Calculated properties

| Crystal | Symmetry | Case | Functional | Remark | Result | experimental value |
|---|---|---|---|---|---|---|
| monoclinic ordered ZrTe$_{0.75}$S$_{0.25}$ | Pm, monoclinic | - | MACE-MPA-0 (machine-learned potential) | - | formation enthalpy -1.0 eV/atom | - |
| PdNiGeSi | Pmn21 | - | PET-OMat-S (machine-learned potential) | - | formation enthalpy -0.4 eV/atom | - |
| Cd4PbTe5 | R3m | - | PBEsol | - | formation enthalpy -0.3 eV/atom | - |
| Ti2N | R-3m | - | HISS | - | volume per atom 12 Å³ per atom | Ti2N (I41/amd): volume = 12.58 Å³/atom (diffraction) |
| half-Heusler TiIrSb | - | uniaxially strained by +2.4% along [110] | AM05 | - | calculated smallest direct gap 1.608 eV | unstrained TiIrSb (F-43m): smallest direct gap = 2.4 eV (powder, diffuse reflectance) |
| tetragonal LaSi$_{2}$NbO$_{8}$ | I-4m2, tetragonal | - | PBEsol | doubtful | effective mass of electrons 3.51 m_0 | - |
| tetragonal IrNiCu | I4mm, tetragonal | - | r2SCAN | - | density of states within about 0.2 eV of the Fermi energy 1.232 states/eV per atom; mean carrier speed at the Fermi energy 2.705 10⁵ m/s | - |
| tetragonal Sc$_{2}$Rh$_{4}$Cu$_{2}$B | I4/mmm, tetragonal | - | PBEsol | - | density of states within about 0.2 eV of the Fermi energy 0.288 states/eV per atom; G$_{VRH}$ 72.39 GPa; Hill Young's modulus E$_{H}$ 192.8 GPa; C11 338.4 GPa; C12 100.6 GPa; C13 145.6 GPa | - |
| romarchite (SnO) | - | - | LDA | - | volume per atom 16 Å³ per atom | volume = 18.13 Å³/atom (296 K, diffraction) |
| tetragonal ZrPd | P4/nmm, tetragonal | - | HSE06 | - | wavenumber of the lowest-lying optical phonon at the Brillouin zone centre (negative if imaginary) 109.1 1/cm | - |
| tetragonal ordered CuGa$_{0.5}$Al$_{0.5}$Se$_{2}$ | I-4, tetragonal | - | r2SCAN+D3(BJ) | - | calculated bandgap 1.0 eV | CuGa0.5Al0.5Se2 (alloy): band gap = 2.21 eV (single crystal, 10 K, from A exciton series, wavelength-modulated reflectivity) |
| tetragonal HfCo$_{2}$Ag | P4/mmm, tetragonal | - | r2SCAN | - | wavenumber of the lowest-lying optical phonon at the Brillouin zone centre (negative if imaginary) 120.3 1/cm | - |
| trigonal Ga$_{5}$AlP$_{4}$As$_{2}$ | P3m1, trigonal | +2% strain along the [11-20] axis, no transverse cell relaxation | PET-OMat-S (machine-learned potential) | - | elastic strain energy 3.182 meV per atom; uniaxial tensile stress (negative in compression) 2.261 GPa | - |
| Cr3Si-type Mo$_{3}$Al | - | - | MS1 | - | density of states within about 0.4 eV of the Fermi energy 0.425 states/eV per atom | - |
| Ba2HgAuAs2 | P-6m2 | - | HSE06 | - | density of states within about 0.2 eV of the Fermi energy 0.569 states/eV per atom | - |
| rhombohedral BaSnO$_{3}$ | R-3, rhombohedral | - | rigid-ion Morse (force field) | - | volume per atom 16 Å³ per atom | BaSnO3 (Pm-3m): volume = 13.87 Å³/atom (diffraction) |
| Sc3In2YN6 | Amm2 | - | SevenNet-l3i5 (machine-learned potential) | - | wavenumber of the lowest-lying optical phonon at the Brillouin zone centre (negative if imaginary) 119.9 1/cm | - |
| Rh2CuAl | P4/mmm | - | r2SCAN | - | phonon-limited basal-plane resistivity at 300 K 14.95 uOhm cm; phonon contribution to the c-axis resistivity at 300 K 12.28 uOhm cm; electron-phonon coupling strength λ 0.268; conduction-electron mean free path at 300 K 7.332 nm | - |
| La4Sn3PbO4 | I4mm | - | PBEsol | - | volume per atom 23 Å³ per atom | - |
| rhombohedral Y$_{2}$Ru$_{3}$Ni | R-3m, rhombohedral | - | r2SCAN | - | volume per atom 17 Å³ per atom | - |
| rhombohedral ordered In$_{0.25}$Ga$_{0.75}$P$_{0.5}$Sb$_{0.5}$ | R3m, rhombohedral | strained +1.5% in shear between [11-20] and [1-100] | SOGGA | without LO-TO splitting | highest phonon wavenumber at q = 0 (without LO–TO splitting) 355 1/cm | - |
| rhombohedral As$_{2}$Ga$_{2}$AlSb$_{5}$ | R3m, rhombohedral | - | r2SCAN | - | formation enthalpy 0.1 eV/atom | - |
| rhombohedral Na$_{3}$PSe$_{3}$S | R3m, rhombohedral | - | HSE06 | - | calculated bandgap 2.3 eV | - |
| rhombohedral LiLu$_{2}$NbO$_{6}$ | R3, rhombohedral | - | SevenNet-0+D3(BJ) (machine-learned potential) | without LO-TO splitting | highest phonon wavenumber at q = 0 (without LO–TO splitting) 702 1/cm | - |
| B2NP | P-4m2 | -3% biaxial strain in the (110) plane | r2SCAN | - | lattice constant a 2.880 Å; lattice parameter c 7.919 Å; volumetric mass density 3.371 g/cm³; mean nearest-neighbour distance 1.724 Å; shortest B–X distance (X in the first shell) 1.650 Å; distance from B to its farthest first-shell neighbor 1.860 Å | - |
| rhombohedral In$_{2}$BiTe | R-3m, rhombohedral | - | PBEsol | - | volume per atom 29 Å³ per atom | - |
| tetragonal WPtHg | P4/nmm, tetragonal | cell parameters taken from WPtAg | HISS | - | density of states within about 0.2 eV of the Fermi energy 0.373 states/eV per atom | - |
| orthorhombic ordered Si$_{0.5}$Ge$_{0.5}$ | Pmma, orthorhombic | pressurized to 1 GPa | r2SCAN | - | lattice constant a 3.907 Å; lattice constant b 3.912 Å; lattice parameter c 5.519 Å; volumetric mass density 3.965 g/cm³; mean nearest-neighbour distance 2.376 Å; shortest Ge–X distance (X in the first shell) 2.392 Å | - |
| rhombohedral ordered Cd$_{0.5}$Zn$_{0.5}$Se$_{0.75}$Te$_{0.25}$ | R3m, rhombohedral | - | LDA | - | calculated bandgap 0.3 eV | - |
| Ir4Bi4Se3S | R3 | - | r2SCAN | - | harmonic mean of the directional hole effective masses 0.364 m_0; highest Γ-point phonon frequency of the simulation cell 304.1 1/cm; energy relative to the composition-weighted average of IrBiSe and IrBiS in their P213 forms 7.323 meV per atom | - |
| triclinic Au$_{2}$SbAsS$_{4}$ | P1, triclinic | - | PBEsol | - | harmonic mean of the directional hole effective masses 0.436 m_0; G$_{VRH}$ 10.75 GPa; Hill Young's modulus E$_{H}$ 27.72 GPa; highest Γ-point phonon frequency of the simulation cell 405.0 1/cm; Poisson's ratio (Voigt–Reuss–Hill average) 0.289; polycrystalline longitudinal sound velocity 2.430 km/s | - |
| tetragonal Mg$_{2}$Si | P4/nmm, tetragonal | - | PBEsol | - | density of states within about 0.2 eV of the Fermi energy 0.294 states/eV per atom; unscreened plasma energy averaged over polarisation directions 4.361 eV; intraband plasma energy for polarisation parallel to the basal plane 4.862 eV; c-axis Drude plasma frequency 3.130 eV; orientation-averaged ρλ product 18.85 10⁻¹⁶ Ω m²; resistivity–mean free path product in the basal plane 15.43 10⁻¹⁶ Ω m² | - |